DFT results

compound; symmetry; observed; method; remark; result
KAlS2; I4/mcm; -; r²SCAN+rVV10; -; net magnetic moment 0.00 μB per atom
Bi2ZnTiO6; P4mm; -; HSE06+D3; -; formation energy -1.81 eV per atom
GaLu3O6; Cmc21, no. 36; -; r2SCAN meta-GGA; -; electronic permittivity by r2SCAN 3.95
iron(II) titanate (FeTiO3); Cm, no. 8; FeTiO3 (R-3): volume = 10.53 Å³/atom (diffraction); r²SCAN+U; -; volume 10.5 Å³ per atom
PuNa2F6; Immm, no. 71; -; r2SCAN meta-GGA; -; theoretical least direct gap 1.42 eV
ZrTiC2; Fd-3m; -; r2SCAN meta-GGA; -; volume 11.6 Å³ per atom
TlAgF3; I4/mcm; -; r2SCAN meta-GGA; -; net magnetic moment 0.00 μB per atom
Y(OH)Se·2H2O; Amm2, no. 38; -; r²SCAN+rVV10; -; "density 3.35 g/cm³; energy above competing phases 40 meV/atom; cohesive energy 4.21 eV/atom"
BiGaAu; Cmce, no. 64; -; r2SCAN meta-GGA; -; "shear modulus 14 GPa; Young's modulus 39 GPa"
tetragonal magnesium cobalt hydride; -; formation enthalpy = -215 kJ/mol; r2SCAN meta-GGA; -; formation energy -0.30 eV per atom
La2Ir9Pb2B4; P6/mmm; -; r2SCAN meta-GGA; -; "shear modulus 73 GPa; Young's modulus 192 GPa"
CsAuS; Pnma; -; HSEsol; -; net magnetic moment 0.00 μB per atom
ScCu3Se3; R-3, no. 148; -; DD-r²SCANH with spin-orbit coupling; -; theoretical band gap 1.41 eV
Pt3LaO6; Cmmm, no. 65; -; r2SCAN meta-GGA; -; volume 13.0 Å³ per atom
HfCs2P2; Ibam, no. 72; -; r²SCAN+rVV10; -; volume 36.6 Å³ per atom
AsP; P213, no. 198; AsP (alloy, Cmce): band gap = 0.23 eV (FTIR absorption); r2SCAN meta-GGA; -; theoretical least direct gap 1.35 eV
SnRb4SeCl4; P21/m, no. 11; -; r²SCAN+rVV10; -; formation energy -1.86 eV per atom
hexagonal mercury(II) oxide; P3121, no. 152; formation enthalpy = -21.4 kcal/mol (hexagonal, 298 K); r²SCAN+D4; -; formation energy -0.43 eV per atom
Fe3NaK2Se4; C2, no. 5; -; r2SCAN meta-GGA; -; "density 4.06 g/cm³; cohesive energy 3.47 eV/atom"
ZrSrN2; R-3m, no. 166; -; r2SCAN meta-GGA; -; "density 5.89 g/cm³; energy above competing phases -85 meV/atom; cohesive energy 5.82 eV/atom"
Mn4PbO5; R-3m, no. 166; -; r²SCAN+U; -; formation energy -1.73 eV per atom
Fe2CsSb2O7; P1, no. 1; -; r²SCAN+U; -; "largest atomic moment 3.95 μB; magnetisation 0.00 T; lead of parallel spins over the best other order -7 meV per magnetic atom"
3R delafossite CuYO2; -; -; HSE06 hybrid DFT; -; theoretical least direct gap 4.01 eV
UTlS3; Pnma, no. 62; -; r²SCAN+rVV10; -; bulk modulus 30 GPa
HgSnSe2; R-3m; -; r²SCAN+rVV10; -; "shear modulus 15 GPa; Young's modulus 37 GPa"
Co4La2Ba2O11; Cmmm, no. 65; -; r²SCAN+U; -; net magnetic moment 0.00 μB per atom
TbTm2NbO7; Cm; -; GGA-PBE; -; formation energy -3.35 eV per atom
Mn6P2Se3; R3m; -; r²SCAN+rVV10; -; lead of the lowest order, collinear or not, over parallel spins 231 meV per magnetic atom
Cd2Sr3As4; C2/m, no. 12; -; r²SCAN+rVV10; the crystal is unstable; energy given off on taking up O2 7.78 eV per molecule
HfLi2S3; C2/m, no. 12; -; r²SCAN+rVV10; -; theoretical band gap 2.00 eV
Ga6Fe6Gd; Immm, no. 71; Gd0.076923Fe0.461538Ga0.461538 (alloy, Immm): saturation moment per atom = 0.34 μB (5 K, SQUID); r2SCAN meta-GGA; -; "largest atomic moment 7.20 μB; magnetisation 0.38 T; size of the spin polarisation at Fermi level 45 %; lead of parallel spins over the best other order -32 meV per magnetic atom"
Hf9Ta3Re2; P63/mmc; -; GGA-PBEsol; -; volume 20.1 Å³ per atom